{"compound": "β-quartz germanium oxide", "experiment": "GeO2 (P42/mnm): volume 9.26 Å³/atom (diffraction)", "method": "PBE", "volume per atom [Å3/atom]": 16.9}
{"compound": "ordered In0.25Ga0.75Te", "space_group": "P3m1, No. 156", "system": "+1.5% [1-100] uniaxial strain", "method": "PBE+D3(BJ)", "volume per atom [Å3/atom]": 31.3}
{"compound": "cubic barium titanium oxide", "system": "-0.8% [110] uniaxial strain", "experiment": "unstrained BaTiO3 (Pm-3m): volume 12.86 Å³/atom (diffraction)", "method": "SevenNet-l3i5 (machine-learned potential)", "volume per atom [Å3/atom]": 13.1}
{"compound": "L12 MnPd3", "experiment": "MnPd3 (I4/mmm): volume 14.83 Å³/atom (diffraction)", "method": "MACE-MPA-0 (machine-learned potential)", "volume per atom [Å3/atom]": 15.4}
{"compound": "MnRh", "space_group": "Pm-3m", "experiment": "volume 14.10 Å³/atom (diffraction)", "method": "r2SCAN", "volume per atom [Å3/atom]": 14.0}
{"compound": "SrSnO2", "space_group": "R3m, No. 160", "method": "PBEsol", "volume per atom [Å3/atom]": 18.5}
{"compound": "chalcopyrite copper thiogallate", "space_group": "I-42d, No. 122", "experiment": "volume 18.75 Å³/atom (diffraction)", "method": "PBEsol", "volume per atom [Å3/atom]": 18.3}
{"compound": "palladium monoantimonide", "space_group": "F-43m, No. 216", "experiment": "PdSb (P63/mmc): volume 20.10 Å³/atom (diffraction)", "method": "PBEsol", "volume per atom [Å3/atom]": 25.9}
{"compound": "Pb6CdZnSe8", "space_group": "P2/m", "system": "-1.5% biaxial strain in the (001) plane", "method": "PBE", "volume per atom [Å3/atom]": 27.4}
{"compound": "MoRe3", "space_group": "I4/mmm, No. 139", "method": "PBEsol", "volume per atom [Å3/atom]": 14.8}
{"compound": "ordered GeS0.5Se0.5", "space_group": "Pmc21, No. 26", "method": "rev-vdW-DF2", "volume per atom [Å3/atom]": 22.3}
{"compound": "GaAl5As6", "space_group": "Pmm2", "system": "+3% biaxial strain in the (001) plane", "method": "PET-OMat-S+D3(BJ) (machine-learned potential)", "volume per atom [Å3/atom]": 23.4}
{"compound": "ZrO2", "space_group": "Pbcn", "experiment": "ZrO2 (P21/c): volume 11.70 Å³/atom (diffraction)", "method": "rigid-ion Morse (force field)", "volume per atom [Å3/atom]": 12.6}
{"compound": "ordered Hf0.25Zr0.75N", "space_group": "Cmmm, No. 65", "method": "PET-OMat-S (machine-learned potential)", "volume per atom [Å3/atom]": 12.0}
{"compound": "PbSiCSn", "space_group": "R3m, No. 160", "method": "LDA", "volume per atom [Å3/atom]": 20.0}
{"compound": "ordered PbS0.75Se0.25", "space_group": "Cmmm, No. 65", "system": "biaxially strained by +1.5% in the (001) plane", "method": "LDA", "volume per atom [Å3/atom]": 25.6}
{"compound": "ordered BaS0.5Te0.5", "space_group": "R-3m, No. 166", "method": "r2SCAN", "volume per atom [Å3/atom]": 38.2}
{"compound": "TaWSe4", "space_group": "P2/m, No. 10", "method": "LDA", "volume per atom [Å3/atom]": 20.0}
{"compound": "ScAuGe", "space_group": "P63mc, No. 186", "system": "biaxially strained by +1% in the (11-20) plane", "experiment": "unstrained ScAuGe (P63mc): volume 18.34 Å³/atom (diffraction)", "method": "r2SCAN", "volume per atom [Å3/atom]": 18.9}
{"compound": "Ti5Co11", "space_group": "P4mm, No. 99", "system": "biaxially strained by -0.8% in the (100) plane", "method": "MEAM (force field)", "volume per atom [Å3/atom]": 11.9}
{"compound": "ordered Mg0.5Zn0.5O", "space_group": "P3m1, No. 156", "system": "biaxially strained by +1% in the (10-10) plane", "method": "rigid-ion Morse (force field)", "volume per atom [Å3/atom]": 11.9}
{"compound": "potassium trifluorochromate(II)", "space_group": "I4/mcm, No. 140", "experiment": "volume 14.69 Å³/atom (diffraction)", "method": "PBEsol", "volume per atom [Å3/atom]": 14.0}
{"compound": "hafnium(IV) carbide", "space_group": "P63mc, No. 186", "method": "revTPSS", "volume per atom [Å3/atom]": 14.2}
{"compound": "cubic perovskite potassium trifluoromagnesate", "experiment": "volume 12.67 Å³/atom (diffraction)", "method": "SevenNet-l3i5+D3(BJ) (machine-learned potential)", "volume per atom [Å3/atom]": 12.9}
{"compound": "ordered Sc0.75Al0.125In0.125N", "space_group": "P2/m, No. 10", "system": "+0.5% [010] uniaxial strain", "method": "PBE", "volume per atom [Å3/atom]": 11.4}
{"compound": "arsenous iodide", "space_group": "R-3, No. 148", "system": "+1% [1-100] uniaxial strain", "experiment": "unstrained AsI3 (R-3): volume 40.19 Å³/atom (diffraction)", "method": "PET-MAD-S 1.6+D3(BJ) (machine-learned potential)", "volume per atom [Å3/atom]": 38.2}
{"compound": "hafnium(IV) chloride", "space_group": "P2/c, No. 13", "system": "biaxially strained by +0.75% in the (001) plane", "experiment": "unstrained HfCl4 (P2/c): volume 27.35 Å³/atom (diffraction)", "method": "LDA", "volume per atom [Å3/atom]": 24.9}
{"compound": "ordered YGaAl0.5In0.5N3", "space_group": "P1, No. 1", "system": "+0.75% [001] uniaxial strain", "method": "PET-OMAD-S (machine-learned potential)", "volume per atom [Å3/atom]": 13.7}
{"compound": "NaCl-type calcium monotelluride", "experiment": "volume 31.93 Å³/atom (diffraction)", "method": "MACE-MPA-0+D3(BJ) (machine-learned potential)", "volume per atom [Å3/atom]": 31.1}
{"compound": "C15 ZrV2", "space_group": "Fd-3m, No. 227", "system": "biaxially strained by -2.4% in the (001) plane", "experiment": "unstrained ZrV2 (Fd-3m): volume 17.09 Å³/atom (diffraction)", "method": "PBEsol", "volume per atom [Å3/atom]": 15.8}
{"compound": "ordered Hg0.5Cd0.5S0.5Te0.5", "space_group": "R3m, No. 160", "method": "LDA", "volume per atom [Å3/atom]": 27.8}
{"compound": "hexagonal dilithium peroxide", "system": "-0.8% [11-20] uniaxial strain", "experiment": "unstrained LiO (P63/mmc): volume 8.47 Å³/atom (diffraction)", "method": "PET-OMat-S (machine-learned potential)", "volume per atom [Å3/atom]": 8.2}